{"formula": "B3 zinc(II) oxide", "case": "neutral O vacancy (VO), 32-atom cell", "expt.": "undoped ZnO (zinc blende, F-43m): band gap 3.27 eV", "xc": "GGA-PBE", "theoretical maximum bandgap in the neighbourhood of the Fermi energy [eV]": 1.734, "theoretical energy of the lowest unoccupied state relative to the highest occupied state [eV]": 1.734}
{"formula": "Hf2SnSiO8", "sg": "I-4m2", "xc": "GGA-PBE", "theoretical maximum bandgap in the neighbourhood of the Fermi energy [eV]": 3.707, "theoretical energy of the lowest unoccupied state relative to the highest occupied state [eV]": 3.707}
{"formula": "InGaAl2O6", "sg": "R3", "case": "neutral In antisite on the Ga site (InGa), 40-atom cell", "xc": "HSE06@PBE", "theoretical maximum bandgap in the neighbourhood of the Fermi energy [eV]": 4.675, "theoretical energy of the lowest unoccupied state relative to the highest occupied state [eV]": 4.675}
{"formula": "Pb4SSeTe2", "sg": "Pmm2", "case": "neutral S antisite on the Te site (STe) (site 1 of 2), 32-atom cell", "xc": "r²SCAN", "theoretical maximum bandgap in the neighbourhood of the Fermi energy [eV]": 0.676, "theoretical energy of the lowest unoccupied state relative to the highest occupied state [eV]": 0.676}
{"formula": "MgCdSe2", "sg": "P3m1", "case": "Sb atom occupying a Se lattice site (SbSe) (next to 3 Cd and 1 Mg), 1 in 18", "xc": "HSE", "theoretical maximum bandgap in the neighbourhood of the Fermi energy [eV]": 1.067, "theoretical energy of the lowest unoccupied state relative to the highest occupied state [eV]": 0.468, "M_tot per cell [μB]": 1, "largest on-site spin moment [μB]": 0.271}
{"formula": "LaTeCl", "sg": "Pnma", "xc": "GGA-PBEsol", "theoretical maximum bandgap in the neighbourhood of the Fermi energy [eV]": 0.695, "theoretical energy of the lowest unoccupied state relative to the highest occupied state [eV]": 0.695}
{"formula": "SnGeO4", "sg": "P-421m", "case": "neutral Sn vacancy (VSn), 24-atom cell", "xc": "DFT-LDA", "remark": "doubtful: the moment doesn't fit the electron count, so bands are partly filled on this k-mesh", "theoretical maximum bandgap in the neighbourhood of the Fermi energy [eV]": 1.238, "theoretical energy of the lowest unoccupied state relative to the highest occupied state [eV]": 0.000}
{"formula": "Mn2V2O7", "sg": "C2/m", "case": "neutral Mn vacancy, 33-atom cell", "expt.": "undoped Mn2V2O7 (beta, monoclinic thortveitite-like, C2/m): band gap 1.75 eV (powder, UV-vis diffuse reflectance)", "xc": "HSE", "remark": "doubtful", "theoretical maximum bandgap in the neighbourhood of the Fermi energy [eV]": 0.419}
{"formula": "GeSi2N4", "sg": "Cc", "case": "neutral Si-on-Ge antisite, 28-atom cell", "xc": "GFN1-xTB (tight binding)", "theoretical maximum bandgap in the neighbourhood of the Fermi energy [eV]": 3.446, "theoretical energy of the lowest unoccupied state relative to the highest occupied state [eV]": 3.446}
{"formula": "CdI2-type magnesium dichloride", "case": "under +1% of biaxial strain in the (0001) plane", "expt.": "unstrained MgCl2 (R-3m): band gap 9.2 eV", "xc": "HSE06@PBE", "theoretical maximum bandgap in the neighbourhood of the Fermi energy [eV]": 6.556, "theoretical energy of the lowest unoccupied state relative to the highest occupied state [eV]": 6.556}
{"formula": "La4Y2O9", "sg": "P3m1", "case": "Ba atom occupying a La lattice site (BaLa) (site 3 of 4), 1 in 12", "xc": "GGA-PBE", "remark": "doubtful: the moment doesn't fit the electron count, so bands are partly filled on this k-mesh", "theoretical maximum bandgap in the neighbourhood of the Fermi energy [eV]": 3.915, "theoretical energy of the lowest unoccupied state relative to the highest occupied state [eV]": 0.000}
{"formula": "BiSbTe3", "case": "neutral Bi antisite on the Sb site (BiSb) in a sheet, 20-atom cell", "xc": "r2SCAN+rVV10", "theoretical maximum bandgap in the neighbourhood of the Fermi energy [eV]": 1.139, "theoretical energy of the lowest unoccupied state relative to the highest occupied state [eV]": 1.139}
{"formula": "HfSiC2", "sg": "P3m1", "case": "neutral C antisite on the Si site (CSi) (site 2 of 3), 36-atom cell", "xc": "HSE06@PBE", "theoretical maximum bandgap in the neighbourhood of the Fermi energy [eV]": 1.295, "theoretical energy of the lowest unoccupied state relative to the highest occupied state [eV]": 1.295}
{"formula": "LiZnN (lithium zinc nitride)", "sg": "F-43m", "expt.": "band gap 1.98 eV (photoacoustic spectroscopy)", "xc": "GGA-PBEsol", "theoretical maximum bandgap in the neighbourhood of the Fermi energy [eV]": 0.706, "theoretical energy of the lowest unoccupied state relative to the highest occupied state [eV]": 0.706}
{"formula": "BeTeO4", "sg": "I-4", "case": "neutral O vacancy (VO), 30-atom cell", "xc": "HSE", "theoretical maximum bandgap in the neighbourhood of the Fermi energy [eV]": 3.462, "theoretical energy of the lowest unoccupied state relative to the highest occupied state [eV]": 3.462}
{"formula": "InGa3Se2S2", "sg": "P3m1", "case": "neutral S antisite on the Se site (SSe) (site 1 of 2), 32-atom cell", "xc": "GGA-PBE", "theoretical maximum bandgap in the neighbourhood of the Fermi energy [eV]": 0.928, "theoretical energy of the lowest unoccupied state relative to the highest occupied state [eV]": 0.928}